DFT results

Crystal, Symmetry, System, Functional, Remark, Result, measured
ordered PbS₀.₆₂₅Se₀.₃₇₅, "Pmm2, no. 25", "neutral Pb vacancy defect (VPb) (site 2 of 8), 32-atom cell, from the pure elements", r2SCAN, -, formation enthalpy 2.53 eV, -
ordered Ba₀.₇₅Ca₀.₂₅, "C2/m, no. 12", "Ca-site Sr (SrCa), 1 in 8", PBEsol, -, mean density of states in a window of roughly ±0.4 eV centred on EF 1.747 states/eV per atom, -
NbPt₉Zn₂, "P4/mmm, no. 123", "Zn-site Al (AlZn), 1 in 4", r2SCAN, -, substitution energy E_sub -1.40 eV, -
ordered CaSe₀.₈Te₀.₂, "I4/m, no. 87", "(001) facet, 11.9 Å film", r2SCAN, -, ionization potential 4.98 eV, -
Th2S2SeH2, R-3m, "sheet, 3 layers", rVV10, doubtful, hole eff. mass (directional harmonic avg.) 0.990 m0, -
Mo₃S₅Se, "P3m1, no. 156", "neutral Se-on-S antisite (SeS) (site 1 of 5), 36-atom cell, from the pure elements", r²SCAN+rVV10, -, formation enthalpy 0.46 eV, -
MoNi₂Al, "P4/mmm, no. 123", -, PBEsol, -, mean atomic volume 12.2 Å³ per atom, -
uranium dinitride (UN₂), "Fm3̄m, no. 225", "(111) facet, 18.1 Å film", r2SCAN, -, ionization potential 5.61 eV, -
InAuAs₂, "C2/m, no. 12", "(010) facet, 7.4 Å film", r2SCAN, -, mean density of states in a window of roughly ±0.2 eV centred on EF 0.397 states/eV per atom, -
La₂CoPd₃Ge₄, "P4mm, no. 99", "La-site Ca (CaLa) (18-fold site), 1 in 8", r2SCAN, -, unit cell dimension a 4.326 Å; unit cell dimension c 9.928 Å; mean distance between the dopant and its 18 nearest neighbours 3.290 Å; relative change in mean atomic volume -0.550 %, -
Sb₃Se₄, "R3̄m, no. 166", "neutral Sb vacancy defect (VSb) (site 1 of 2), 49-atom cell", rev-vdW-DF2, -, mean density of states in a window of roughly ±0.4 eV centred on EF 0.305 states/eV per atom, -
MgAg2Cu, Fm-3m, -, rev-vdW-DF2, doubtful: it includes the strain energy of another functional's geometry, formation enthalpy -0.04 eV/atom, -
La₄YCu₅, "P4/mmm, no. 123", "(110) facet, 7.5 Å film", BLYP, doubtful: it includes the strain energy of another functional's geometry, surface energy per unit area 0.75 J/m², -
FePt4Pd4, I4/mmm, "(110) surface, 11.6 Å film", HSE06, -, work function Φ 5.09 eV, -
CaIr₂B₂, "Fddd, no. 70", -, LDA, doubtful: it includes the strain energy of another functional's geometry, formation enthalpy -0.66 eV/atom, -
Ag₂SiTe₃, "Cc, no. 9", -, PBEsol, -, mean atomic volume 29.3 Å³ per atom, -
TaCo5Cu2, I4/mmm, -, r2SCAN, -, unit cell dimension a 3.497 Å; unit cell dimension c 15.45 Å; density 10.60 g/cm³; mean NN distance 2.473 Å; average distance from Ta to its 12 nearest neighbors 2.591 Å, -
strontium hafnium oxide (SrHfO₃), "R3̄c, no. 167", "Hf-site Nb (NbHf), 1 in 6", PBEsol, -, substitution energy E_sub 2.98 eV, -
ZnTe, F-43m, "Rh substituting for Zn, 1 in 16", PBEsol, "doubtful: the moment doesn't fit the electron count, so bands are partly filled on this k-mesh", net spin magnetization integrated over the cell 0.750 Bohr magnetons; maximum atom-resolved spin moment 0.384 Bohr magnetons, -
RuNi₈, "I4/mmm, no. 139", "neutral Ru-on-Ni antisite (RuNi) (next to 11 Ni and 1 Ru), 27-atom cell, Ni-rich", PBEsol, -, formation enthalpy -0.10 eV, -
Pt5S4Se5Te, P3m1, "neutral Se-on-S antisite (site 2 of 4), 45-atom cell, from the pure elements", r2SCAN, doubtful: it includes the strain energy of another functional's geometry, formation enthalpy 0.01 eV, -
RbHgBr₃, "C2/m, no. 12", "(001) facet, 20.4 Å film", HSE06, -, surface energy per unit area 0.05 J/m², -
RbKS, "Pnma, no. 62", "(010) facet, 9.9 Å film", r2SCAN, -, surface energy per unit area 0.32 J/m², -
Pt₃Zn₂, "R3̄m, no. 166", "(101̄1) facet, 9.7 Å film", r2SCAN, -, mean NN distance 2.536 Å; film thickness (nucleus to nucleus) 9.228 Å; shortest interatomic distance 2.495 Å, -
Hf₂Mn₃Fe, "P6₃/mmc, no. 194", "(101̄0) facet, 12.5 Å film", r2SCAN, -, magnetic moment 1.73 μ_B/atom, -
Hf3S5Te, P31m, -, HSE06+D3, -, calculated energy band gap 1.48 eV, -
Co₈Ni₃, "C2/m, no. 12", -, PBEsol, -, mean atomic volume 10.4 Å³ per atom, -
Mn3Sn2, -, "(10-11) film, about 9 Å thick", HSE06, not the ground state, calculated energy band gap 0.00 eV, -
Mg2Zn3Se5, I-4m2, -, r²SCAN+D3(BJ)-ATM, -, hole eff. mass (directional harmonic avg.) 0.397 m0, -
titanium orthosilicate (TiSiO₄), "P2₁/c, no. 14", "(010) facet, 8.8 Å film", HSE06, -, calculated energy band gap 3.99 eV, -
spinel MgV2O4, Fd-3m, -, PBEsol, not the ground state, mean density of states in a window of roughly ±0.4 eV centred on EF 0.647 states/eV per atom; degree of spin polarisation around EF 72.88 %; maximum atom-resolved spin moment 1.503 Bohr magnetons, "ordered moment = 0.47 μB (for V, the component along c, at a low temperature, by neutron diffraction, on a single crystal)"
SrAg₂GeS₄, "Pmn2₁, no. 31", "(010) facet, 13.0 Å film", HSE06, -, surface energy per unit area 0.16 J/m², -